Simulation summary

crystal  symmetry  system  experiment  theory  volume per atom [Å³/atom]
magnesium telluride  No. 166  -2% [11-20] uniaxial strain  unstrained MgTe (P63mc): volume = 33.00 Å³/atom (diffraction)  HSE06+D3  32.7
BaCa2Mg  No. 123  -  -  r2SCAN-L  41.2
Ga3P2As  No. 156  -  -  MACE-MPA-0+D3(BJ) (machine-learned potential)  21.1
BeAl2SiN4  I-42m  -  -  DFT-PBEsol  9.4
Cu2NiSnO4  No. 10  -  -  DFT-r2SCAN  12.1
Hf2ZrSSe5  Cm  -  -  HSE06+D3  25.2
MoNi3  No. 47  -  MoNi3 (Pmmn): volume = 11.90 Å³/atom (diffraction)  MACE-MPA-0 (machine-learned potential)  12.1
Cs3SbTe3  R3m  -  -  MACE-MPA-0 (machine-learned potential)  51.0
SrBiAs  No. 63  -  -  PET-OMat-S (machine-learned potential)  30.6
RbYSe2  No. 166  -  -  WC  29.6
CsBa2TlI6  No. 146  -  -  r2SCAN+D4  54.7
CsInTe  P3m1  -  -  DFT-PBEsol  42.7
Sc2O2Se  P-3m1  -2% uniaxial strain along [0001]  -  DFT-PBEsol  13.9
molybdenum diphosphide  No. 12  +1.5% equibiaxial strain in (001)  -  DFT-r2SCAN  14.9
Ca2Au  Cmce  -0.5% uniaxial strain along [100]  -  HISS  35.0
NbW  No. 227  -2% [001] uniaxial strain  -  rSCAN  16.6
Ba2AgCu  No. 160  -3% equibiaxial strain in (11-20)  -  BEEF-vdW  38.6
Co2C  Pnnm  +1.2% uniaxial strain along [100]  unstrained Co2C (Pnnm): volume = 9.38 Å³/atom (diffraction)  DFT-r2SCAN  8.9
ordered Hf1.5Zr0.5Pd  No. 99  -  -  PET-OMat-S (machine-learned potential)  19.7
SrMgAuSi2  No. 22  -  -  DFT-PBEsol  20.0
AgLaY  No. 63  -  -  DFT-PBEsol  26.9
β-magnesium pyrovanadate  -  -0.8% [100] uniaxial strain  unstrained Mg2V2O7 (P-1): volume = 12.13 Å³/atom (diffraction)  DFT-PBEsol  12.1
Ge5SSe3Te  No. 160  -0.5% equibiaxial strain in (0001)  -  HSEsol  22.4
Mg4Zn3CdIn4  No. 215  -  -  DFT-HSE06  23.0